First-principles data

Calculations on monoclinic BaSrAsSbO₆ (Cm) with PBEsol yield a Debye temperature from elastic wave velocities of 400.7 K.
Calculations on SrTiO3 (P21/m) (+1.5% uniaxial strain along [001]) with r2SCAN yield an a of 5.798 Å, a unit-cell parameter b of 3.839 Å, a lattice constant c of 7.954 Å, a D_calc of 3.701 g/cm³, an average nearest-neighbour interatomic distance of 1.956 Å and a shortest Ti–X distance (X in the first shell) of 1.751 Å. Experiment gives unstrained SrTiO3 (Pm-3m) a density of 5.12 g/cm³ (293 K).
With PBEsol, we obtain for monoclinic ordered SiSe₀.₅S₁.₅ (C2) a bulk modulus B of 26 GPa.
Calculations on hexagonal ordered Ba₀.₅Sr₀.₅Au₂ (P6/mmm) with r2SCAN yield an a of 4.796 Å, a lattice constant c of 8.088 Å, a D_calc of 10.44 g/cm³ and an average nearest-neighbour interatomic distance of 2.990 Å.
With r2SCAN, we obtain for trigonal NaHf₂N₃ (P3̄m1) (+1% isotropic strain within the (0001) plane) (remark: without LO-TO splitting) a highest Γ-point phonon frequency of 640 cm^-1.
Calculations on Ti5W4 (P-3m1) with PBEsol yield a bulk modulus B of 178 GPa.
With PET-MAD-S 1.6 (machine-learned potential), we obtain for tetragonal Cu₂HgPbTe₄ (I4̄2m) an enthalpy of formation of -0.16 eV/atom.
With HSE06, we obtain for monoclinic ordered Zn₀.₅Cd₀.₅S₀.₅Se₀.₅ (Cm) (-1% isotropic strain within the (001) plane) a calculated E_g^dir of 2.134 eV. Experimentally, Zn0.5Cd0.5S0.5Se0.5 (wurtzite, P63mc) has a band gap of 2.45 eV (film, 300 K, optical transmission).
Calculations on hexagonal-diamond Ge (+2.4% isotropic strain within the (112̄0) plane) with SevenNet-l3i5 (machine-learned potential) yield a lowest optical phonon frequency at Γ (imaginary shown as negative) of 65.29 cm^-1.
With HSE06, we obtain for orthorhombic MgZrCo (Cmcm) (remark: without LO-TO splitting) a highest Γ-point phonon frequency of 280 cm^-1.
Calculations on hexagonal Sc₃RuGa₃Ge₂ (P6̄2m) with r2SCAN yield a DOS within ~0.2 eV of E_F of 0.247 states/eV per atom.
Calculations on PtInSi (F-43m) with PET-MAD-S 1.6 (machine-learned potential) yield an enthalpy of formation of -0.41 eV/atom.